compound & space group & system & theory & remark & volume [Å³ per atom] & experimental value \\
\hline
MgCdZn$_2$Se$_4$ & Pm, #6 & - & PET-OMAD-S+D3(BJ) (machine-learned potential) & - & 23.9 & - \\
chromium disilicide & I4/mmm, #139 & - & PET-OMat-S (machine-learned potential) & - & 12.0 & CrSi2 (P6422): volume 12.02 Å³/atom (diffraction) \\
Mg₃SSeTe & P3m1 & - & CHGNet 0.3.0 (machine-learned potential) & - & 27.8 & - \\
TbRhSi$_3$ & I4mm, #107 & -1.5% biaxial strain in the (001) plane & GGA-PBE & - & 16.8 & - \\
TaNbN2 & Fdd2 & - & MACE-MPA-0 (machine-learned potential) & - & 10.8 & - \\
In$_2$NTe & R-3m, #166 & - & PET-OMat-S (machine-learned potential) & - & 21.0 & - \\
ZrSn$_3$C$_4$ & P-43m, #215 & - & GGA-PBEsol & - & 16.1 & - \\
Cd$_3$ZnSe$_4$ & Pm, #6 & - & GGA-PBEsol & - & 26.7 & - \\
WSSe & P-3m1, #164 & -1.2% uniaxial strain along [1-100] & GFN1-xTB (tight binding) & - & 17.8 & - \\
Ga$_4$PAs$_2$Sb & P3m1, #156 & - & GGA-PBEsol & - & 23.4 & - \\
NbAs & P63/mmc & - & r²SCAN & - & 17.8 & NbAs (I41md): volume 17.39 Å³/atom (diffraction) \\
Na$_2$TaNbO$_6$ & R3, #146 & +1.5% uniaxial strain along [0001] & SevenNet-l3i5 (machine-learned potential) & - & 12.5 & - \\
ErSi2 & P6/mmm & -1% uniaxial strain along [0001] & GGA-PBEsol & - & 17.7 & - \\
AlBN$_2$ & P-6m2, #187 & - & vdW-DF-cx & - & 11.7 & - \\
Ir2NbVO8 & Pmmm & - & GGA-PBEsol & - & 10.7 & - \\
GaAlN2 & P3m1 & - & DFT-LDA & - & 10.9 & - \\
iron palladium & Pm-3m, #221 & - & MEAM (force field) & not the ground state & 13.1 & - \\
gamma-aluminum trihydride & - & +1% uniaxial strain along [100] & GGA-PBEsol & - & 9.6 & unstrained AlH3 (Pnnm): volume 9.52 Å³/atom (293 K, diffraction) \\
CoAg$_2$Cu$_2$ & R3m, #160 & +1.5% biaxial strain in the (0001) plane & GGA-PBEsol & - & 13.7 & - \\
NbTa3P4 & Pm & - & GGA-PBE & - & 16.3 & - \\
CuIn & P4/mmm & started as P4/mmm & GGA-PBEsol & - & 16.7 & - \\
HfSnO$_4$ & P-4m2, #115 & - & PET-OMat-S (machine-learned potential) & - & 11.7 & - \\
La$_2$NiZnS$_6$ & R-3, #148 & - & PET-OMAD-S (machine-learned potential) & - & 19.1 & - \\
Ga$_2$Al$_2$SbAs$_3$ & Amm2, #38 & +0.75% uniaxial strain along [010] & PET-OMat-S (machine-learned potential) & - & 25.3 & - \\